{"formula": "trigonal ordered AlSe0.75S0.25", "sg": "P3m1, trigonal", "xc": "PBE+D3", "volume per atom [Å3/atom]": 24}
{"formula": "rhombohedral ordered PbS0.5Se0.5", "sg": "R-3m, rhombohedral", "xc": "MACE-MPA-0 (machine-learned potential)", "volume per atom [Å3/atom]": 29}
{"formula": "Hf4ZrSe9Te", "sg": "P3m1", "xc": "PBE+D3(BJ)", "volume per atom [Å3/atom]": 25}
{"formula": "rhombohedral perovskite lanthanum aluminate", "case": "at 2 GPa", "xc": "PBEsol", "volume per atom [Å3/atom]": 11, "experiment": "LaAlO3 (R-3c) at ambient pressure: volume 11.05 Å³/atom (diffraction)"}